crystal, space group, case, theory, remark, result, expt.
indium gallium phosphide (InGa2P3), "Imm2, #44", at 2 GPa, LDA, -, cell volume per atom 20.8 Å³ per atom, -
indium gallium sulfide (InGaS2), "P-6m2, #187", -, PET-OMAD-S+D3(BJ) (machine-learned potential), -, C44 8.61 GPa; polycrystalline Poisson's ratio ν (Hill average) 0.303, -
Heusler Ni2MnSn, Fm-3m, -, r2SCAN, -, magnetic moment 1.11 μ_B/atom, saturation moment per atom 1.002 μB (low-temperature magnetization)
ZrMoC2, R-3m, -3.6% uniaxial strain along [0001], optB88-vdW, -, D(E) averaged from about 0.2 eV below to about 0.2 eV above E_F 0.366 states/eV per atom; average v_F 4.680 10⁵ m/s; E_strain 20.68 meV/atom; axial stress under uniaxial loading (tensile positive) -15.92 GPa, -
Mn-Fe-Al compound MnFe2Al, "I4/mmm, #139", -, PBEsol, -, a-axis lattice constant 3.974 Å; c-axis lattice parameter 5.610 Å; D_calc 7.258 g cm⁻³; mean nearest-neighbour (NN) spacing 2.432 Å, -
NbW2ReS8, Pmm2, -1.6% biaxial strain in the (010) plane, r2SCAN+D3(BJ), -, maximum first-shell W–neighbour separation r_max 2.410 Å; strain along the (010) plane normal 0.253 %, -
cinnabar-type HgSe, -, -, PET-OMat-S (machine-learned potential), -, Hill-averaged shear modulus G_H 8.48 GPa; isotropic Young's modulus in the Voigt–Reuss–Hill (VRH) scheme 20.61 GPa; C11 20.17 GPa; C12 4.58 GPa; C13 7.71 GPa; C33 32.31 GPa, HgSe (F-43m): shear modulus 14.8 GPa (isotropic average of measured elastic constants)
NbMo, Cmmm, -2% biaxial strain in the (001) plane, LDA, -, D(E) averaged from about 0.2 eV below to about 0.2 eV above E_F 0.577 states/eV per atom; average v_F 8.206 10⁵ m/s; E_strain 15.50 meV/atom; ⟨σ_∥⟩ (tension positive) -7.579 GPa, -
Mg3Sn, Pm-3m, -, r2SCAN, -, C44 26.99 GPa; polycrystalline Poisson's ratio ν (Hill average) 0.251; longitudinal sound velocity v_l (polycrystalline) 4.924 km/s; transverse acoustic velocity v_T in polycrystalline form 2.841 km/s; Debye temperature derived from elastic moduli 335.2 K, -
tungsten molybdenum sulfide (WMo2S6), -, two-dimensional (2D) nanosheet, HSE06, -, calculated direct band gap 2.083 eV, -
FeTaS2Se2, "P-6m2, #187", -, LAK, -, D(E) averaged from about 0.2 eV below to about 0.2 eV above E_F 0.653 states/eV per atom; DOS spin polarization near E_F -7.83 %; largest atomic spin magnetic moment 2.813 μB, -
AuNi2SbO4, "P2/m, #10", -, MACE-MPA-0 (machine-learned potential), -, cell volume per atom 14.3 Å³ per atom, -
magnesium zinc oxide (MgZn3O4), "P3m1, #156", biaxially strained by +0.8% in the (0001) plane, r2SCAN, -, cell volume per atom 12.0 Å³ per atom, -
Ga5PAs4, "I-4, #82", biaxially strained by -1.5% in the (001) plane, WC, -, calculated direct band gap 0.645 eV, "unstrained GaP0.2As0.8 (alloy, F-43m): band gap 1.65 eV (300 K, direct, electroreflectance)"
In2GaP2Sb, "P3m1, #156", -, LAK, doubtful: it includes the strain energy of another functional's geometry, formation energy from the elements -0.34 eV/atom, -
palladium platinum cobalt oxide (Pd2PtCo3O6), "C2/m, #12", biaxially strained by -0.75% in the (010) plane, PET-OMAD-S (machine-learned potential), -, cell volume per atom 10.0 Å³ per atom, -
BaTiO3, Amm2, +2.4% biaxial strain in the (001) plane, LDA, -, conduction-band effective mass 0.90 m0, BaTiO3 (P4mm): electron mass 6.5 m_e (n-type)
BiSbGa2Te6, -, "sheet, +6% biaxial strain in its plane", HSE06@PBE, -, calculated direct band gap 1.189 eV, -
SnGeN2, Ima2, -2.25% biaxial strain in the (001) plane, PBEsol, -, calculated direct band gap 1.402 eV, -
InAg3Li4S4, P-43m, -, PBEsol, -, harmonic mean of the directional hole effective masses 1.260 m0, -
strontium lanthanum aluminum oxide (SrLaAlO4), "I4mm, #107", -, HSE06@PBE, -, calculated bandgap energy 4.99 eV, -
titanium zirconium nitride (TiZrN2), "P-6m2, #187", -, PET-MAD-S 1.6 (machine-learned potential), -, cell volume per atom 10.8 Å³ per atom, -
Ag2ClBr, P4/mmm, -, HSE06@PBE, "doubtful: the step to a band edge, which was taken from another method's bands, may not hold here", calculated bandgap energy 1.25 eV, -
InBNSb, P3m1, -1.2% biaxial strain in the (0001) plane, PET-MAD-S 1.6 (machine-learned potential), -, lowest zone-centre optic mode frequency (negative when imaginary) 74.75 cm-1, -